First-principles data

Q: What does HSE03 give for a (001) film of Ag₄Cu₅ (≈12-Å-thick layer, film plane {531} in the underlying cubic frame)?
A: The calculated band gap is 0.00 eV.

Q: What does optB88-vdW give for orthorhombic Au₃Bi₂In (Cmcm)?
A: The calculated band gap is 0.00 eV.

Q: What does HSE06 give for a (1 0 0) slab of tetragonal AgCu₂Pt (I4/mmm) (thickness t = 6.0 Å)?
A: The calculated band gap is 0.00 eV.

Task: estimate the HISS result for ilmenite-type ZnSnO3 (R-3).
Answer: calculated band gap 4.49 eV
When ZnSnO3 (R-3) is measured, the optical gap is 3.7 eV (at an unstated temperature, by optical absorption).

Q: What does PBEsol give for L12 MnNi3 (Pm-3m)?
A: The calculated band gap is 0.00 eV.
In experiments on MnNi3 (Pm-3m), the band gap is 0 eV (ordered fcc, metallic, no gap).

Q: What does MS1 give for a (0001) slab of hexagonal BiK₃ (P6₃/mmc) (thickness t = 5.4 Å)?
A: The calculated band gap is 0.49 eV.

Task: estimate the r2SCAN result for a (1 1 0) slab of tetragonal Ir₅ScTi₄ (P4/mmm) (thickness t = 6.2 Å).
Answer: calculated band gap 0.00 eV

Task: estimate the HSE06 result for a (1 1 0) slab of cubic AgCuLaY (F-43m) (thickness t = 10.2 Å).
Answer: calculated band gap 0.00 eV